Calculations on CoAl3 in Cmcm with PET-OMAD-S (machine-learned potential) yield a K_0 of 129 GPa.
With PBEsol, we obtain for ZnSnSb2 in R3m a lowest zone-center optical phonon frequency (negative if imaginary) of 32.56 cm^-1.
Calculations on Sc2S2Se in Immm (+1% uniaxial strain along [001]) with r2SCAN yield a unit cell dimension a of 3.760 Å, a lattice constant b of 5.111 Å, a lattice constant c of 11.98 Å, a crystallographic density D_x of 3.361 g/cm3, a mean nearest-neighbor separation of 2.597 Å and a smallest first-neighbour distance of scandium of 2.569 Å.
With r2SCAN, we obtain for TeO2 in Fdd2 (+3% biaxial strain in the (001) plane) (remark: without LO-TO splitting) an ω_max(Γ) of 758 cm^-1. In the lab, TeO2 (P41212) shows a highest zone-centre phonon of 786 cm⁻¹ (at 85 K, by Raman scattering, on a single crystal).
With PBEsol, we obtain for SrTaP2O8 in C2/m (+2% biaxial (001) strain at constant perpendicular cell length) (remark: without LO-TO splitting) an ω_max(Γ) of 1160 cm^-1.
With r2SCAN, we obtain for Na3YP2O8 in C2/m a formation energy from the elements of -2.77 eV per atom.
With PBEsol, we obtain for Cs3RbAg2P2 in Pm (remark: doubtful) a relative permittivity ε_r (electronic contribution, averaged over directions) of 7.076 and a directionally averaged long-wavelength refractive index of 2.660.
With PET-OMat-S (machine-learned potential), we obtain for AgCd2BO4 in I-42m (remark: without LO-TO splitting) an ω_max(Γ) of 791 cm^-1.
Calculations on GeAsSe in Pnna (+2.25% uniaxial strain along [010], other dimensions held) with r2SCAN+D3(BJ) yield a calculated E_g (direct) of 1.900 eV.
Calculations on In4Sb3Bi in P-43m with BEEF-vdW (remark: without LO-TO splitting) yield an ω_max(Γ) of 154 cm^-1.
With r2SCAN+D3(BJ), we obtain for Ga2TeS4 in C2/m a formation energy from the elements of -0.61 eV per atom.
Calculations on sodium hexafluorohafnate (Na2HfF6) in P-31m with PBEsol yield an elastic tensor component C33 of 69.35 GPa, an elastic tensor component C44 of 33.72 GPa, a Poisson's ratio ν_H in the Hill approximation of 0.272, a polycrystalline longitudinal elastic wave velocity v_l of 4.065 km/s, a v_t (polycrystal) of 2.275 km/s and a Debye temperature from elastic constants of 312.9 K.
Calculations on wurtzite GaAs in P63mc (+1.5% biaxial strain in the (11-20) plane) with r2SCAN (remark: without LO-TO splitting) yield an ω_max(Γ) of 262 cm^-1. Experimentally, GaAs (P63mc) has a highest zone-centre phonon of 267 cm⁻¹ (nanostructure, Raman scattering at room temperature).
Calculations on La2AlZn in Cmmm with r2SCAN yield a mean atomic volume of 27.1 Å3/atom.
Calculations on RaSe2 in C2/c with LAK (remark: doubtful: it includes the strain energy of another functional's geometry) yield a formation energy from the elements of -1.50 eV per atom.
With HSE06, we obtain for TaRuCoZn in F-43m a polycrystalline longitudinal elastic wave velocity v_l of 5.745 km/s, a v_t (polycrystal) of 3.214 km/s and a Debye temperature from elastic constants of 446.8 K.
Calculations on PdNi2Sn4 in R-3m with r2SCAN yield a mean atomic volume of 19.1 Å3/atom.
With HISS, we obtain for LiYS2 in I-42d a calculated E_g (direct) of 4.596 eV.
Calculations on chromium tetraboride (CrB4) in Immm ((001) plane strained biaxially by +1.6%) with HSE06 yield a mean atomic volume of 7.5 Å3/atom. Measurements on unstrained CrB4 (Immm) find a volume of 7.48 Å³/atom (293 K, diffraction).
With HSEsol, we obtain for PdB in P4/nmm a mean atomic volume of 10.8 Å3/atom.
Calculations on HfTiTa4 in F-43m (using the HfZrTa4 cell parameters) with BEEF-vdW yield a density of states N(E) averaged over approximately E_F ± 0.2 eV of 2.584 states/eV per atom.
With r2SCAN, we obtain for ZrMo2Si6 in C222 (remark: doubtful) a λ_e-ph of 0.183 and an electron MFP at 300 K of 10.38 nm.
With PET-OMat-S (machine-learned potential), we obtain for Sc2Co3PtAg2 in Fmmm a K_0 of 126 GPa.
Calculations on FeSnF6 in R-3 with r2SCAN+SOC yield a density of states N(E) averaged over approximately E_F ± 0.2 eV of 0.635 states/eV per atom, a maximum site-projected spin moment of 3.743 μ_B and a maximum absolute local orbital moment of 0.131 μ_B.